Ca2Hf2S3O3 (Fmm2)
functional: GAM
calculated smallest valence-to-conduction band gap at the same k-point: 1.877 eV

monoclinic C6N6O3 (P21/c), 6 GPa
functional: HSEsol
calculated smallest valence-to-conduction band gap at the same k-point: 4.713 eV

monoclinic C24H16 (P21), 4 GPa
functional: LDA
calculated smallest valence-to-conduction band gap at the same k-point: 0.557 eV
measured: C24H16 (P21): optical gap = 2.21 eV (film, UV-vis absorption onset)

Ni4SnSiO8 (F-43m), spins up-up-down-down
functional: r2SCANh
calculated smallest valence-to-conduction band gap at the same k-point: 2.954 eV
largest local magnetic moment (spin contribution): 1.704 μ_B
relative energy E_rel (ferromagnetic start = 0): 9.704 meV per Ni atom

tetragonal magnesium indium sulfide (I422), 4 GPa
functional: M11
calculated smallest valence-to-conduction band gap at the same k-point: 6.618 eV
median energy of optical excitations: 11.42 eV

rhombohedral gallium(II) sulfide (R-3m), +2.4% [11-20] uniaxial strain
functional: HSE06+D3
calculated smallest valence-to-conduction band gap at the same k-point: 2.415 eV
directionally averaged hole effective mass (harmonic mean): 0.489 m_0
strain energy: 4.368 meV/atom
longitudinal stress in uniaxial tension (+) or compression (−): 2.551 GPa
measured: GaS (3-layer polytype, R-3m): band gap = 2.55 eV (film, room-temperature photoluminescence)

cubic HgSrKSb (P-43m)
functional: LDA
calculated smallest valence-to-conduction band gap at the same k-point: 0.965 eV

C10H10Cl2HgN6O2 (P-1), at 1 GPa
functional: HSE06+D3
calculated smallest valence-to-conduction band gap at the same k-point: 3.610 eV

tetragonal CuNa5O2Te (P4/mmm)
functional: r²SCAN
calculated smallest valence-to-conduction band gap at the same k-point: 2.017 eV

SnGe4Si7 (Cm)
functional: HSE06@PBE
calculated smallest valence-to-conduction band gap at the same k-point: 0.797 eV

hexagonal lutetium chloride (P63/m), keeping the NpCl3 lattice
functional: HSE06
calculated smallest valence-to-conduction band gap at the same k-point: 5.903 eV

GaScIn2N4 (I-4m2)
functional: HSE06
calculated smallest valence-to-conduction band gap at the same k-point: 1.799 eV

monoclinic C6H5N3OTe (P21), 6 GPa
functional: revPBE0
calculated smallest valence-to-conduction band gap at the same k-point: 3.031 eV

triclinic C3S8 (P-1), 6 GPa
functional: HSE06+D3(BJ)
calculated smallest valence-to-conduction band gap at the same k-point: 2.178 eV

S (Pnnm)
functional: B3LYP
calculated smallest valence-to-conduction band gap at the same k-point: 3.740 eV

SrMgBi4O8 (Cm)
functional: TASK
calculated smallest valence-to-conduction band gap at the same k-point: 3.060 eV